Calculated properties

* InPd, (001)-oriented film, approximately 10 Å thick, with Al on the outermost In sites: HSE06 hybrid DFT work function 4.46 eV
* Al3AgTi (R3m, rhombohedral), neutral vacant Al site (VAl) (next to 3 Ag and 9 Al), 35-atom simulation cell, with respect to the elemental phases: DFT (PBEsol) formation energy 1.15 eV
* Al7P3As4 (P1, triclinic): GAM theoretical widest gap near the Fermi level 1.796 eV, theoretical gap between filled and empty levels 1.796 eV
* Al2Mg2CaN4 (Cm, monoclinic): optB88-vdW theoretical band gap 2.44 eV
* BaZn2Ga6 (P4/mmm), Al substituting for Ga (10-fold site), 1 in 24: r2SCAN meta-GGA lattice constant a 4.824 Å, lattice constant c 7.796 Å, mean distance from the doped site to its 10 nearest neighbours 2.750 Å, change in volume per atom -0.251 %
* AlGa3P3As (Pm, monoclinic): DFT (PBEsol) volume 20.8 Å³/atom
* PdCo6 (R-3m, rhombohedral): PET-OMat-S (machine-learned potential) lowest optical phonon at the zone centre (negative if imaginary) 59.76 cm⁻¹
* RuCoNi (C2/m): DFT (PBEsol) volume 11.4 Å³/atom
* Al7Ta6, (10-11)-oriented film, around 13 Å in thickness: HISS work function 4.02 eV
* 8H-SiC, Mn-on-Si substitution (MnSi) (site 2 of 4), Mn doping level: 3.12%: LC-ωPBE (remark: doubtful: the k-mesh, or the interpolation on it, may be too coarse) theoretical widest gap near the Fermi level 2.776 eV, theoretical gap between filled and empty levels 2.776 eV; vs observed: undoped SiC (8-layer polytype, P63mc): band gap = 2.8 eV (optical)
* LaAgGeTe3 (P21/m), neutral Te-on-Ge antisite, 24-atom cell, from the pure elements: HSE06 hybrid DFT (remark: doubtful: it includes the strain energy of another functional's geometry) formation energy 1.42 eV
* NbCs2FrO4 (I-42m, tetragonal): HSE06 hybrid DFT density 5.026 g/cm³, mean distance to the nearest neighbour 2.309 Å, lattice constant a 7.232 Å, lattice constant c 8.159 Å, mean distance from Cs to its 4 nearest neighbours 2.930 Å
* ordered MgZr0.5Ti0.5 (P4mm, tetragonal): HSE06 hybrid DFT (remark: doubtful: it includes the strain energy of another functional's geometry) formation energy 0.03 eV/atom
* SrAl, (10-10) film, about 12 Å thick, with Zn for the outermost Al: DFT (PBEsol) mean distance to the nearest neighbour 2.916 Å, height between the outermost atoms 9.868 Å, distance from a replaced site to the nearest atom of the rest of the film 2.398 Å
* Ca4Sr8Ba, (100)-oriented film, ~7 Å thick, indexed on the ordered crystal's axes: HISS work function 2.64 eV
* cubic BaF2 (Fm-3m, cubic), Cs-on-Ba substitution (CsBa), 1 out of 8: r2SCAN meta-GGA net spin moment of the cell 1 μB, largest spin moment on one atom 0.079 μB
* BiSb5Te9 (P3m1): SCAN theoretical gap between filled and empty levels 0.148 eV
* V2Se3 (Cm, monoclinic): DFT (PBEsol) (remark: without LO-TO splitting) highest zone-center phonon frequency 343 cm-1
* Al3PdNb2 (P63/mmc, hexagonal): MACE-MPA-0 (machine-learned potential) formation energy -0.58 eV/atom
* (100)-oriented SnCu5 surface (Cmmm, orthorhombic), 7.6 Å thick layer: HSE06 hybrid DFT density of states within about 0.2 eV of the Fermi level 0.226 states/eV per atom
* (100)-oriented SnLaO surface (P4/nmm, tetragonal), 10.1 Å thick layer: MS-PBEl (remark: doubtful: it includes the strain energy of another functional's geometry) surface energy 0.64 J/m2
* YC3O6H3 (R3m, rhombohedral), Br-on-O substitution (BrO) (2-fold site), 1 out of 12: LAK net spin moment of the cell 1 μB, largest spin moment on one atom 0.389 μB
* (110)-oriented Ni2PdPt2Fe5 surface (Pmmm, orthorhombic), 8.5 Å thick layer: r2SCAN meta-GGA density of states within about 0.2 eV of the Fermi level 0.657 states/eV per atom, largest spin moment on one atom 3.317 μB
* (001)-oriented Sn3InAg surface (C2/m, monoclinic), 17.4 Å thick layer: HSE06 hybrid DFT theoretical band gap 0.00 eV